We ran PET-OMAD-S+D3(BJ) (machine-learned potential) on KLiBe₂As₂ (P-3m1) (remark: doubtful: it relaxed to a cell whose proportions differ from the given one's by over 8%) and found that its bulk modulus is 54 GPa.
We ran r²SCAN on ordered W₀.₅Mo₀.₅Pt (I4/mmm) (on the lattice of WMoRh2) and found that its density of states within about 0.2 eV of the Fermi level is 0.827 states/eV per atom, its mean Fermi velocity is 3.884 10⁵ m/s, its Drude plasma energy (mean over directions) is 5.266 eV, its Drude plasma energy (in the basal plane) is 5.053 eV, its Drude plasma energy (along c) is 5.667 eV and its resistivity times mean free path, ρλ (mean over directions) is 9.129 10⁻¹⁶ Ω m².
In the lab, unstrained AlP (F-43m) shows a band gap of 2.45 eV (300 K, indirect absorption edge). When B3 aluminium phosphide (+3% biaxial strain in the (111) plane) is calculated with r2SCAN0, the calculated band gap is 2.97 eV.
When W4Ag (I4/m) is calculated with PET-OMAD-S (machine-learned potential) (remark: without LO-TO splitting), the top optical phonon is 195 cm⁻¹.
When AuAlS₂ (Pccm) is calculated with HSE06+D3, the lattice constant a is 4.693 Å, the lattice constant b is 6.439 Å, the lattice constant c is 6.023 Å, the density is 5.257 g/cm³, the mean distance to the nearest neighbour is 2.288 Å and the mean distance from S to its 3 nearest neighbours is 2.291 Å.
We ran HSE on MgCd₂Zn₂O₅ (R3m) and found that its energy of formation is -1.51 eV per atom.
When D022 TaNi3 (I4/mmm) (+1.2% biaxial strain in the (100) plane) is calculated with EAM (force field), the energy relative to the unstrained cell is 2.318 meV/atom and the mean in-plane stress, positive in tension is 2.522 GPa.
We ran PET-OMat-S (machine-learned potential) on Sr₂CaIn₃Bi₆ (C2/m) (+4.5% shear strain between [001] and [010]) and found that its lowest optical phonon at the zone centre (negative if imaginary) is 19.60 cm⁻¹.
We ran r²SCAN on barium nickelate (BaNiO₃) (P6₃mc) (-3% uniaxial strain along [11-20]) (remark: doubtful) and found that its energy relative to the unstrained cell is 5.865 meV/atom and its uniaxial stress, positive in tension is -4.882 GPa.
We ran PET-MAD-S 1.6 (machine-learned potential) on Zn3SSe2 (P31m) and found that its volume is 21.7 Å³ per atom.
We ran GGA-PBEsol on Li₂Ta₂SeS₃ (P3m1) (+0.75% uniaxial strain along [1-100]) (remark: without LO-TO splitting) and found that its top optical phonon is 450 cm⁻¹.
When BaMgPd₂Zn₂ (P-3m1) (-0.5% biaxial strain in the (11-20) plane) is calculated with GGA-PBEsol, the volume is 20.7 Å³ per atom.
When Mg5ZnSe6 (Cm) is calculated with WC, the mean electron mass is 0.17 electron masses.
When BaSrMg₄Ag₆ (P6/mmm) (+3% biaxial strain in the (10-10) plane) is calculated with rVV10, the density of states within about 0.4 eV of the Fermi level is 0.477 states/eV per atom.
We ran AM05 on B₂PAs (P-4m2) and found that its volume is 12.5 Å³ per atom.
When Mg3Cd2ZnS6 (P-4m2) is calculated with GGA-PBEsol, the energy of formation is -1.05 eV per atom.
We ran HSE on ZrTiCu (P4/mmm) and found that its bulk modulus is 118 GPa.
We ran GGA-PBEsol on D022 vanadium trialuminide (+0.8% uniaxial strain along [100]) and found that its lowest optical phonon at the zone centre (negative if imaginary) is 220.3 cm⁻¹.
When Al₂SnTe (I-42d) is calculated with GAM, the volume is 32.4 Å³ per atom.
We ran GGA-PBEsol on NaAg₄Cl₅ (I4/mmm) (+1.5% uniaxial strain along [001]) and found that its lowest optical phonon at the zone centre (negative if imaginary) is 21.44 cm⁻¹.
When WRh2 (Cmcm) is calculated with r²SCAN, the electron-phonon coupling constant λ is 0.447 and the electrons' mean free path at 300 K is 4.748 nm.
We ran TASK on W2AlSb3 (P-4m2) and found that its density of states within about 0.2 eV of the Fermi level is 0.712 states/eV per atom.
When CsRbTe (P4/nmm) is calculated with PET-MAD-S 1.6 (machine-learned potential), the elastic constant C44 is 5.71 GPa, the Poisson's ratio (Hill average) is 0.273, the longitudinal speed of sound in a polycrystal is 2.404 km/s, the transverse speed of sound in a polycrystal is 1.344 km/s and the elastic Debye temperature is 116.7 K.
We ran EAM (force field) on Fe₂Co₂Al (R-3m) and found that its volume is 12.1 Å³ per atom.
When Mn₂OsSi (Pmmm) (+1.2% biaxial strain in the (100) plane) is calculated with DFT-LDA (remark: doubtful), the net moment is 0.51 μB per atom.
When ScHf₂Zr₂ (C2/m) is calculated with TM, the energy of formation is 0.06 eV per atom.
When Ti₃WN₂ (Imma) is calculated with r²SCAN (remark: without LO-TO splitting), the top optical phonon is 680 cm⁻¹.
We ran r²SCAN on Ba₂CaB₂O₆ (R-3m) (remark: doubtful: the cell is unstable against strain in DFT) and found that its elastic constant C11 is 151.4 GPa, its elastic constant C12 is 138.1 GPa, its elastic constant C13 is 55.34 GPa, its elastic constant C33 is 87.04 GPa and its elastic constant C44 is 10.82 GPa.
We ran HSE on HfAuAl (F-43m) (+0.5% biaxial strain in the (001) plane) and found that its calculated band gap is 0.94 eV.
When AgZnInSeS₂ (P1) is calculated with GGA-PBEsol (remark: doubtful: it relaxed to a cell whose proportions differ from the given one's by over 8%), the energy of formation is -0.51 eV per atom.
When RbK2Cu3Cl6 (C2/m) is calculated with optB88-vdW, the energy of formation is -1.40 eV per atom.
When MgTaIrZn (F-43m) is calculated with BLYP, the volume is 16.2 Å³ per atom.